First-principles data

Crystal	Space group	Case	experiment	Method	Result
Ac$_{2}$ThO$_{4}$I$_{2}$	No. 139	-	-	r²SCAN+rVV10	ΔE$_{f}$ -3.4 eV per atom
CuSbS2	Pnma	-	optical gap 1.4 eV (taken as an indirect edge, at an unstated temperature, by diffuse reflectance, on a powder)	HSE06+D3	calculated bandgap 1.7 eV
EuOs$_{2}$B$_{2}$	No. 70	-	-	r2SCAN	maximum local magnetic moment 6.55 Bohr magnetons; magnetization 0.96 T; magnitude of the spin polarisation of the Fermi-level density of states 55 %; FM stabilisation energy against the most favourable competing order 21 meV per magnetic atom
NaFePdF$_{6}$	No. 146	double counting: following, kelvin: 600	-	PBEsol+DMFT at 600 K, paramagnetic	calculated paramagnetic-phase band gap from dynamical mean-field theory 4.1 eV; DMFT long-time local moment along one axis in the paramagnetic state, maximum over sites 4.8 Bohr magnetons; largest DMFT instantaneous on-site magnetic moment (z component) 4.84 Bohr magnetons
TaB4	P4/mbm	-	-	PBE	calculated bandgap 0.0 eV
Li$_{5}$Fe$_{2}$O$_{7}$	No. 15	-	-	r²SCAN+U	maximum local magnetic moment 3.24 Bohr magnetons; magnetization 0.00 T; FM stabilisation energy against the most favourable competing order -25 meV per magnetic atom
KLiMnTe$_{2}$	No. 119	-	-	r²SCAN+rVV10	average volume per atom 29 Å³/atom
Ni$_{5}$V$_{2}$O$_{10}$	No. 12	-	-	r²SCAN+rVV10	ΔE$_{f}$ -1.6 eV per atom
CsK4AuSn4	I-4	-	-	r2SCAN	ΔE$_{f}$ -0.4 eV per atom
hafnium indium carbide MAX phase	No. 194	-	-	r2SCAN	average volume per atom 18 Å³/atom
NaCu$_{2}$O$_{2}$	No. 62	-	-	r²SCAN+rVV10	ΔE$_{f}$ -1.0 eV per atom
ZrPtSb	No. 62	-	-	r2SCAN	mass density 11.21 g/cm^3; E$_{coh}$ 5.47 eV per atom; density of states at the Fermi energy 0.69 per eV per atom
CdNpO4	Cmmm	-	-	r2SCAN	maximum local magnetic moment 0.94 Bohr magnetons; magnetization 0.00 T; FM stabilisation energy against the most favourable competing order -7 meV per magnetic atom
Cs$_{2}$Tl$_{2}$Al$_{3}$F$_{13}$	No. 10	-	-	r²SCAN+rVV10	bulk modulus 33 GPa
K$_{2}$FeI$_{4}$	No. 11	-	-	r²SCAN+rVV10	mass density 3.81 g/cm^3; ΔE vs. competing phases 25 meV per atom; E$_{coh}$ 2.89 eV per atom
RbCoO$_{2}$	No. 40	transition: Néel	-	r²SCAN linear response	linear-response Curie–Weiss temperature Θ$_{CW}$ -658 K; magnon band width W$_{mag}$ (linear-response method) 130 meV; magnon velocity from linear response 47.2 km s⁻¹
Cs$_{3}$Sb$_{3}$O$_{8}$	No. 164	-	-	r2SCAN	magnetic moment per atom 0.0 μB/atom
Rb2CdSiS4	I-42m	-	-	HSEsol	calculated min. direct gap 4.11 eV; mass density 3.61 g/cm^3; ΔE vs. competing phases 45 meV per atom
Na2NbO2	P63/mmc	-	-	r2SCAN	ΔE$_{f}$ -1.9 eV per atom
Na4GeO4	I-42m	-	-	r2SCAN	mass density 3.05 g/cm^3; ΔE vs. competing phases 109 meV per atom; E$_{coh}$ 3.94 eV per atom
Sb3AsS6	Pmc21	-	-	r²SCAN+D4	mass density 4.33 g/cm^3; ΔE vs. competing phases 21 meV per atom
vacancy-ordered double perovskite potassium hexachlorotitanate(IV)	-	-	density 2.4 g/cm³ (298 K)	r²SCAN+rVV10	mass density 2.49 g/cm^3; ΔE vs. competing phases -80 meV per atom; E$_{coh}$ 3.76 eV per atom
Cu2TcI6	R-3	-	-	r²SCAN+rVV10	magnetic moment per atom 0.0 μB/atom
boron orthophosphate (BPO$_{4}$)	No. 7	-	-	PBE	magnetic moment per atom 0.0 μB/atom
AgRhF6	P-1	transition: Curie	-	PBE force theorem, Monte Carlo	T$_{C}$ (magnetic force theorem) 71 K
LiLuO2	Cm	-	-	r2SCAN	calculated min. direct gap 4.83 eV
tetrasodium silicate (Na$_{4}$SiO$_{4}$)	No. 137	-	Na4SiO4 (P-1): formation enthalpy -2083 kJ/mol (298 K)	r2SCAN	ΔE$_{f}$ -2.2 eV per atom
La$_{2}$PdSe$_{4}$	No. 14	-	-	r²SCAN+rVV10	mass density 6.60 g/cm^3; ΔE vs. competing phases 15 meV per atom; E$_{coh}$ 5.16 eV per atom
KCa2IO6	P-31m	-	-	PBE	magnetic moment per atom 0.0 μB/atom
Mn$_{2}$O(SO$_{4}$)	No. 141	-	-	r²SCAN+U	maximum altermagnetic splitting ΔE$_{max}$ 0.30 eV; average AM spin splitting 0.059 eV; energy of the lowest non-altermagnetic order relative to the lowest altermagnetic order 0.1 meV per magnetic atom
Sr$_{2}$PO$_{3}$F$_{3}$	No. 1	-	-	r2SCAN	ΔE$_{f}$ -3.5 eV per atom
CeCrOsO$_{6}$	No. 149	-	-	r²SCAN+U	ΔE$_{f}$ -2.4 eV per atom